Calculated properties

With mBEEF, we obtain for PdCoSr2N (P4/mmm) an electronic DOS in a window of about ±0.4 eV centered on the Fermi energy of 0.429 states/eV per atom.
With hybrid DFT (HSE06), we obtain for Au3Pt (Pmm2) an electronic DOS in a window of about ±0.4 eV centered on the Fermi energy of 0.316 states/eV per atom.
Calculations on the (10-10) surface of AgF (P63/mmc) (10.6 Å film) with DFT (r2SCAN) yield a surface energy per unit area of 0.45 J/m².
Calculations on Ga2SiO5 (Cmcm) with BEEF-vdW yield a harmonic mean of the directional hole effective masses of 1.577 m_0.
With DFT-PBEsol, we obtain for neutral V_{Rh} in Pt5RhY2 (Pbam) (32 atoms per supercell) an electronic DOS in a window of about ±0.4 eV centered on the Fermi energy of 0.724 states/eV per atom.
Calculations on Al2CuTi3(001) (P2/m) (film thickness 20.5 Å) with rev-vdW-DF2 yield a calculated bandgap of 0.00 eV.
With DFT (LDA), we obtain for neutral V_{Si} in Cu4Nb4TaSi4 (I4/m) (26 atoms per supercell) an electronic DOS in a window of about ±0.4 eV centered on the Fermi energy of 0.457 states/eV per atom.
Calculations on a neutral Zr vacancy in ZrAuZn4 (P6/mmm) (36-atom cell, from the pure elements) with SevenNet-0 (machine-learned potential) yield a formation energy of 1.59 eV.
With DFT-PBEsol, we obtain for Zn4Ag(101) (I4/mmm) (film thickness 8.2 Å) an electronic DOS in a window of about ±0.2 eV centered on the Fermi energy of 0.367 states/eV per atom.
With DFT (r2SCAN), we obtain for VKCl6(110) (F-43m) (film thickness 13.6 Å) a calculated bandgap of 1.00 eV.
With DFT (r2SCAN), we obtain for GaCoZr2(010) (P2_1/m) (film thickness 11.3 Å) an electron work function of 3.89 eV.
Calculations on Fe4ZrCaSi4 (P4/mmm) with HLE17 yield an electronic DOS in a window of about ±0.4 eV centered on the Fermi energy of 0.828 states/eV per atom, a spin polarization near EF of -40.92 % and a maximum site-projected spin moment of 1.873 μ_B.
With optB88-vdW, we obtain for La2Ir2RhHg (C2/m) (remark: doubtful: it includes the strain energy of another functional's geometry) a ΔHf of -0.67 eV/atom.
With DFT (r2SCAN), we obtain for the (010) surface of LiO (dilithium peroxide) (Pnma) (film thickness 9.8 Å) an ionization potential (IP) of 5.47 eV.
Calculations on W2NbGe2Si4(110) (I4mm) (film thickness 6.9 Å) with hybrid DFT (HSE06) yield an electron work function of 4.33 eV.
With optB88-vdW, we obtain for TiHfSi(010) (Pnma) (film thickness 7.3 Å) an electron work function of 4.00 eV.
With rev-vdW-DF2, we obtain for a 2D sheet of TaSe2 (tantalum(IV) selenide) (Cmce) (N = 2 layers) an electron work function of 5.65 eV. Experimentally, TaSe2 (P63/mmc) has a work function of 5.5 eV (film, 4 layers, in-situ ultraviolet photoemission).
Calculations on neutral V_{Sr} (8-fold site) in Pd4LaSr3 (P4/mmm) (32-atom simulation cell, with respect to the elemental phases) with DFT-PBEsol yield a formation energy of 2.47 eV.
With DFT-PBEsol, we obtain for a neutral Hf vacancy in HfGaAl2 (I4/mmm) (36-atom cell) an electronic DOS in a window of about ±0.4 eV centered on the Fermi energy of 0.353 states/eV per atom.
With DFT-PBEsol, we obtain for trirutile zinc tantalate an elastic constant C13 of 151.1 GPa, an elastic constant C33 of 379.8 GPa, an elastic constant C44 of 78.28 GPa and a ν_VRH of 0.314.
With optPBE-vdW, we obtain for Pb_{Ti} (8-fold site) in Ti5Si3 (pentatitanium trisilicide) (P6_3/mcm) (1 in every 30 substituted) an electronic DOS in a window of about ±0.4 eV centered on the Fermi energy of 0.765 states/eV per atom.
Calculations on Cl_{Te} (next to 1 Cd, 1 Pb and 4 Sn) in SnCdPb2Te4 (P4mm) (1 in every 16 substituted) with DFT (r2SCAN) yield a substitution energy of -0.51 eV.
With DFT-PBEsol, we obtain for KRbBrI(110) (P4/mmm) (film thickness 3.5 Å) a surface energy per unit area of 0.11 J/m².
Calculations on Mn5Si3-type Zr5Si3 (P63/mcm) with DFT (LDA) yield an electronic DOS in a window of about ±0.4 eV centered on the Fermi energy of 0.535 states/eV per atom.
With DFT-PBEsol, we obtain for Sc_{Ca} in CaSrBa2 (F-43m) (1 in every 8 substituted) an electronic DOS in a window of about ±0.4 eV centered on the Fermi energy of 1.457 states/eV per atom.
Calculations on Ni_{Fe} in Ir6FeRu (P4/mmm) (1 in every 4 substituted) with DFT (r2SCAN) (remark: doubtful) yield a substitution energy of 0.36 eV.
With HSE12, we obtain for Zn3Hg2Se3Te2(11-20) (R3m) (film thickness 6.3 Å) an electron affinity (EA) of 3.69 eV.
With DFT (LDA), we obtain for Al_{Sn} (site 3 of 3) in Sn3Ge5 (Cm) (1 in every 12 substituted) an electronic DOS in a window of about ±0.4 eV centered on the Fermi energy of 0.124 states/eV per atom.
With DFT-PBEsol, we obtain for Al4NiCo3 (P4/mmm) an electronic DOS in a window of about ±0.4 eV centered on the Fermi energy of 0.518 states/eV per atom, a maximum site-projected spin moment of 0.000 μ_B and a spin polarization near EF of 2.22 %.
With MACE-MPA-0+D3(BJ) (machine-learned potential), we obtain for neutral V_{Te} in a sheet of SiBiTe3 (30-atom simulation cell, with respect to the elemental phases) a formation energy of 1.22 eV.
Calculations on Cl_{S} in CsHS (cesium bisulfide) (I4/m) (1 in every 8 substituted) with hybrid DFT (HSE06) (remark: doubtful: it includes the strain energy of another functional's geometry) yield a substitution energy of 1.27 eV.
Calculations on Ag2SbTe2Se(010) (Cmc2_1) (film thickness 10.8 Å) with TM yield an electron work function of 4.77 eV.